Computed values

crystal & space group & case & theory & remark & result & lab value \\
\hline
Al₂InLuO₆ & P3̄m1, trigonal & - & HISS & - & calculated energy band gap 5.6 eV & - \\
Cu₆PtIrRh₄ & Cm, monoclinic & - & r2SCAN meta-GGA & - & average volume per atom 13 Å^3/atom & - \\
iron(III) tantalate (FeTaO₄) & I4̄m2, tetragonal & - & GGA-PBEsol & - & magnetic moment per atom 0.0 μB per atom & - \\
Pb6S2Se3Te & P2/m & - & r2SCAN meta-GGA & - & average volume per atom 29 Å^3/atom & - \\
Rb2PdF3Br & Amm2 & - & GGA-PBEsol & - & average volume per atom 22 Å^3/atom & - \\
β-cristobalite silicon dioxide & I4̄2d, tetragonal & biaxially strained by +0.8% in the (001) plane & HSE06 hybrid DFT & - & calculated minimum direct band gap 7.539 eV; elastic strain energy 0.086 meV per atom; mean biaxial stress (tension positive) 0.479 GPa & unstrained SiO2 (P42/mnm): optical gap 8.75 eV (single crystal, 290 K, optical absorption threshold) \\
Ga₂Mn₂YC & P4/mmm, tetragonal & - & DFT-LDA & doubtful: it includes the strain energy of another functional's geometry & formation energy per atom -0.3 eV per atom & - \\
HfLuSbO₆ & P312, trigonal & - & HSE06+BSE & - & index of refraction n at a wavelength of 589 nm accounting for electron-hole attraction 2.036 & - \\
BiAgSrBa & F4̄3m, cubic & - & HLE16 & - & Δn (n_e − n_o) 0.000 & - \\
W₂ZrS₅Se & Cm, monoclinic & - & HSE06 hybrid DFT & - & calculated energy band gap 0.0 eV & - \\
AlZr₂Cd & P4/mmm, tetragonal & - & BEEF-vdW & - & formation energy per atom -0.3 eV per atom & - \\
Mg2CdZnS4 & I-42m & - & LC-ωPBE & - & calculated energy band gap 8.5 eV & - \\